First-principles data

When a Mo(Sr) center in tetragonal SrHfO₃ (space group I4/mcm) (1 in every 8 substituted) is calculated with r2SCAN (remark: doubtful: the cell's symmetry or starting geometry may have kept it from a lower structure), the average nearest-neighbor distance at the 8-coordinate dopant site is 2.722 Å.

When CuCd₂InSe₄ (space group Cm) is calculated with HSE06, the theoretical smallest valence-to-conduction band gap at the same k-point is 0.676 eV. Measurements on CuCd2InSe4 (alloy, F-43m) find a band gap of 1.05 eV.

We ran r2SCAN on a NbW₄(110) slab (space group C2/m) (slab thickness = 8.5 Å) and found that its avg. NN distance r_NN is 2.605 Å, its vertical distance between the film's topmost and bottommost nuclei is 7.275 Å and its separation of the closest pair of atoms is 2.528 Å.

We ran HSE06+D3(BJ) on a neutral Mo vacancy (site 4 of 4) in Mo2S3Se (space group R3m) (36-atom cell, from the pure elements) (remark: doubtful: it includes the strain energy of another functional's geometry) and found that its energy of formation is 6.9 eV.

We ran r2SCANh on a neutral S vacancy (next to 3 Sn) in SnPt2S2Se4 (space group P3m1) (36-atom cell) (remark: doubtful) and found that its theoretical widest gap in the density of states around E_F is 0.463 eV and its theoretical HOMO-LUMO gap is 0.463 eV.

When a (0001)-oriented film of Pt₂Au (film thickness ~14 Å, {111}-oriented with respect to the parent cubic axes, Ni in place of the outermost Pt) is calculated with r2SCAN+SOC, the electron work function is 4.4 eV.

We ran r2SCAN on a KNaTeBr₆(11-20) slab (space group P312) (slab thickness = 7.3 Å) and found that its CBM depth below vacuum is 4.4 eV.

When a V(Zn)[0] center (site 1 of 4) in ordered Hf₀.₂₅Zr₀.₇₅Zn₂ (space group P3m1) (36-atom cell, chemical potentials of the pure elements) is calculated with PET-MAD-S 1.6 (machine-learned potential), the energy of formation is 2.4 eV.

We ran PBEsol on a Sn(Bi) center in Sc₂PBi (space group P6₃/mmc) (1 in every 8 substituted) and found that its electronic DOS in a window of about ±0.4 eV centered on the Fermi energy is 0.607 states/eV per atom.

When a neutral S interstitial in H8CdC4N6S4 (space group P-1) (46-atom cell) is calculated with B1WC, the theoretical widest gap in the density of states around E_F is 3.419 eV and the theoretical HOMO-LUMO gap is 3.419 eV.

When a Sr(Mg) center (4-fold site) in Mg₃BN₃ (space group P4/mmm) (1 in every 12 substituted) is calculated with PBEsol, the energy of substitution is 1.8 eV.

We ran HSE06 on the (110) surface of Mg3Au4Zn (space group P4/mmm) (4.6 Å film) and found that its electronic DOS in a window of about ±0.2 eV centered on the Fermi energy is 0.332 states/eV per atom.

We ran r2SCAN+rVV10 on tetradymite-type Sb2SeTe2 (space group R-3m) and found that its cell parameter a is 4.204 Å and its lattice constant c is 30.56 Å. When it is measured, a = 4.188, c = 29.937 Å (tetradymite type).

When Ni substituting for Au (next to 1 Au, 4 Bi, 4 Cu and 1 Sn) in Au2Cu2SnBi (space group I4mm) (1 in 10) is calculated with PBEsol, the energy of substitution is 0.1 eV.

When Cs2Bi2O5 (space group P1) is calculated with PBEsol (remark: doubtful), the directionally averaged hole effective mass (harmonic mean) is 1.496 m_e.

When a Ti(In)[0] center in Ti₄ZnInO₂ (space group P-6m2) (32-atom cell, chemical potentials of the pure elements) is calculated with SevenNet-l3i5 (machine-learned potential), the energy of formation is -0.6 eV.